Computed values

palmierite-type Ba3Nb2O8 by DFT (PBEsol) => a-axis lattice constant 6.017 Å, lattice constant c 21.28 Å, crystallographic density D_x 5.419 g/cc, mean nearest-neighbour distance 2.025 Å, minimum distance from O to its nearest neighbors 1.835 Å, largest O–ligand distance in the first coordination shell 1.851 Å [measured: a = 6.048, c = 21.289 Å (diffraction)]
Cu6ZnBi [Pmm2], +2% biaxial strain in the (010) plane by r2SCAN meta-GGA => a-axis lattice constant 4.292 Å, lattice parameter b 5.564 Å, lattice constant c 4.696 Å, crystallographic density D_x 9.708 g/cc, mean nearest-neighbour distance 2.540 Å, minimum distance from Cu to its nearest neighbors 2.429 Å
ordered BiIn0.5Ga0.5O3 [P-6m2, No. 187], at 1.5 GPa by DFT (PBEsol) => a-axis lattice constant 3.662 Å, lattice constant c 12.23 Å, crystallographic density D_x 8.162 g/cc, mean nearest-neighbour distance 2.085 Å, minimum distance from O to its nearest neighbors 1.851 Å, largest O–ligand distance in the first coordination shell 2.379 Å
ordered Mg0.25Zn0.5Hg0.25Se [Pmm2, No. 25], +0.5% biaxial strain in the (001) plane by DFT (PBE) => a-axis lattice constant 4.201 Å, lattice parameter b 8.374 Å, lattice constant c 5.951 Å, crystallographic density D_x 5.326 g/cc, mean nearest-neighbour distance 2.538 Å, minimum distance from Mg to its nearest neighbors 2.589 Å
Pt4AgCuIn2 [P4/mmm, No. 123] by DFT-LDA => a-axis lattice constant 4.031 Å, lattice constant c 7.601 Å, crystallographic density D_x 15.89 g/cc, mean nearest-neighbour distance 2.746 Å, minimum distance from Pt to its nearest neighbors 2.722 Å, largest Pt–ligand distance in the first coordination shell 2.850 Å
TiCoNi2Al2 [P3m1], +1% biaxial strain in the (0001) plane by DFT (PBE) => a-axis lattice constant 4.150 Å, lattice constant c 5.072 Å, crystallographic density D_x 6.106 g/cc, mean nearest-neighbour distance 2.514 Å, minimum distance from Al to its nearest neighbors 2.520 Å, largest Al–ligand distance in the first coordination shell 2.962 Å
SrSnO3 (strontium tin oxide) [P4/mbm, No. 127], +1.6% biaxial strain in the (001) plane by DFT (PBE) => a-axis lattice constant 5.837 Å, lattice constant c 4.137 Å, crystallographic density D_x 5.993 g/cc, mean nearest-neighbour distance 2.198 Å, minimum distance from Sr to its nearest neighbors 2.645 Å, largest Sr–ligand distance in the first coordination shell 2.918 Å [measured: unstrained SrSnO3 (orthorhombic, Pnma): density 6.56 g/cm³ (powder, X-ray density)]
ordered Zr0.75Ti0.25N [R-3m, No. 166] by DFT (PBE) => a-axis lattice constant 3.197 Å, lattice constant c 31.19 Å, crystallographic density D_x 6.813 g/cc, mean nearest-neighbour distance 2.246 Å, minimum distance from Zr to its nearest neighbors 2.273 Å, largest Zr–ligand distance in the first coordination shell 2.286 Å